Computed values

1. tetragonal BaO (barium monoxide) (space group P4/nmm): HSE06 computed lowest direct bandgap 4.91 eV; vs experiment: BaO (NaCl type, Fm-3m): smallest direct gap 3.98 eV (single crystal, 2 K, direct gap at X point)
2. α-ThNi2P2: r²SCAN volumetric mass density 8.62 g/cc, energy above the convex hull of competing phases -56 meV atom⁻¹, cohesive energy per atom 5.52 eV per atom, DOS at the Fermi level 0.48 per eV per atom
3. trigonal Fe2Ga3 (space group P-3m1), (0001) slab: r²SCAN work function Φ 4.48 eV
4. orthorhombic RbAg2NbS4 (space group I222): r2SCAN+rVV10 E_form -0.83 eV per atom
5. orthorhombic Y3Zr2InSn2 (space group Cmcm): r²SCAN net magnetization 0.00 μ_B/atom
6. trigonal Ba2LaIn4B4N4 (space group P3m1): r²SCAN E_form -0.96 eV per atom
7. cubic HfZr6Se8 (space group Fm-3m): r²SCAN E_form -1.30 eV per atom
8. monoclinic Gd8MnGa7O24 (space group P21/c): r²SCAN volumetric mass density 8.05 g/cc, energy above the convex hull of competing phases 28 meV atom⁻¹, cohesive energy per atom 6.02 eV per atom
9. rhombohedral Zr2BN (space group R-3m): r²SCAN net magnetization 0.00 μ_B/atom
10. orthorhombic AgHgVO4 (space group Imma), (1 1 0) slab: r²SCAN surface energy γ 0.22 J m⁻²
11. tetragonal Pt8Ge (space group I4/mmm): r²SCAN volume per atom 15.2 Å3/atom
12. monoclinic Nb3O4(PO4)2F (space group P21/c): r2SCAN+rVV10 bulk modulus B 68 GPa
13. orthorhombic Y12Co35GaB24 (space group Cmmm): r²SCAN volumetric mass density 7.36 g/cc, energy above the convex hull of competing phases 57 meV atom⁻¹, cohesive energy per atom 5.48 eV per atom, DOS at the Fermi level 0.22 per eV per atom
14. tetragonal CsAg2VO4 (space group I-42d): r2SCAN+rVV10 E_form -1.57 eV per atom
15. rhombohedral Pd3Pb3Bi4 (space group R-3), (10-10) slab: r2SCAN+rVV10 (remark: perhaps lowered by a distortion) surface energy γ 0.63 J m⁻²
16. KSCN (space group Pbcm): r2SCAN+rVV10 volume per atom 20.2 Å3/atom; vs experiment: volume 20.93 Å³/atom (diffraction)
17. triclinic Mg8Hg3MoSbTe11 (space group P1): HSE06 computed E_gap 0.94 eV
18. triclinic CaInAl3Si5O16 (space group P-1): r2SCAN+rVV10 volume per atom 13.7 Å3/atom
19. Ca4Ta6O19 (space group I23): r²SCAN E_form -3.19 eV per atom
20. Y2Mo2O7 (space group I41/a): r2SCAN+U+rVV10 E_form -2.97 eV per atom
21. orthorhombic CoTe3 (space group Pnnm): r2SCAN+rVV10 E_form -0.12 eV per atom
22. CaCuMg14O16 (space group Pmmm): r2SCAN+U+rVV10 volumetric mass density 3.80 g/cc, energy above the convex hull of competing phases 44 meV atom⁻¹
23. rhombohedral NaLi2Sr8Cu2Si4Cl5 (space group R-3m): r2SCAN+rVV10, for its lowest face surface energy 0.39 J m⁻², work function 2.11 eV
24. monoclinic Lu3HfV4O12 (space group P21/m): r²SCAN volume per atom 10.8 Å3/atom
25. delta-FeAl3Si2 (space group Pbcn), (1 1 0) slab: r²SCAN (remark: on the first side of (110), with the saddle 0.53 eV below the gas) activation barrier E_a for dissociative adsorption of NH3(g) calculated with the r2SCAN functional 0.00 eV
26. tetragonal ZrIr2Pt (space group P4/mmm), (1 1 1) slab: r²SCAN work function Φ 4.89 eV
27. trigonal Ca2BeAl2Si3 (space group P3m1): r²SCAN bulk modulus B 65 GPa
28. La3ZnAlSeS6 (space group P21): r2SCAN+rVV10 volumetric mass density 4.62 g/cc, energy above the convex hull of competing phases 9 meV atom⁻¹, cohesive energy per atom 5.28 eV per atom
29. cubic KNa2Sb (space group Fm-3m): r2SCAN+rVV10 volume per atom 28.1 Å3/atom
30. rhombohedral ZnNiPt3O8 (space group R-3m): r2SCAN+U maximum atomic magnetic moment μ_max 1.71 μB, saturation magnetic polarisation J_s 0.00 T, energy advantage of parallel spin alignment over the best alternative arrangement -9 meV per magnetic atom
31. tetragonal Pr5Sb2Te2 (space group P4/nmm): r2SCAN+rVV10 volume per atom 32.4 Å3/atom
32. tetragonal CaCo2Si2 (space group I4/mmm), (0 0 1) slab, another cut, no spin: r²SCAN work function Φ 1.93 eV